ZnPbF6 (R-3) by r2SCAN+rVV10 => atomic volume 13 A^3/atom; vs observed: volume = 13.86 Å³/atom (diffraction)
V2LiNaO6 (C2) by PET-MAD, harmonic (on a structure that the potential relaxed and DFT didn't) => minimum optical mode frequency at Γ from a machine-learning force field (MLFF, imaginary modes negative) 72 cm^-1, maximum phonon frequency at Γ from a machine-learned interatomic potential (no NAC) 968 cm^-1, phonon ω_min over cell-doubling q (ML potential, < 0 if imaginary) 27 cm^-1, MLIP minimum phonon frequency ω_min (negative if imaginary, otherwise 0) 0 cm^-1, MLIP maximum phonon frequency 1002 cm^-1, average vibrational frequency calculated with a machine-learned force field 376 cm^-1
leningradite (V2Cu3PbO8Cl2) by DFT (r2SCAN) => E_f -1.7 eV per atom
CuMn2Sr2Sb4 (P4mm) by DFT (r2SCAN) => largest atomic magnetic moment 4.13 μB, Js 0.00 T, abs(P(EF)) 0.0 %, lowest energy among non-FM spin configurations, referenced to FM -219 meV per magnetic atom
IrSeI (Pnma) by r2SCAN+rVV10 => mass density 8.83 g cm⁻³, energy relative to competing phases 104 meV per atom, atomization energy per atom 4.11 eV per atom
RhTa3B4 (Pmmm) by DFT (PBE) => magnetization M 0.0 μ_B/atom
Mo2CrCsO8 (P-3m1) by DFT (r2SCAN) => mass density 3.75 g cm⁻³, energy relative to competing phases -24 meV per atom, atomization energy per atom 5.45 eV per atom
MnVB2O6 (R-3) by DFT (PBE) => magnetization M 0.6 μ_B/atom
ReKCl5 (C2/c) by DFT (r2SCAN) => magnetization M 0.0 μ_B/atom
Ir6TaZr (Fm-3m) by DFT (r2SCAN) => E_f -0.8 eV per atom
elpasolite LuNaCs2Br6 by r2SCAN+rVV10 => magnetization M 0.0 μ_B/atom
népouite (1:1 nickel phyllosilicate) (P31m), transition: Curie by r2SCAN+rVV10 fit to orders => Weiss temperature θ from a fit to spin-configuration energies 51 K, spin-wave bandwidth from exchange constants fitted to magnetic orderings 22 meV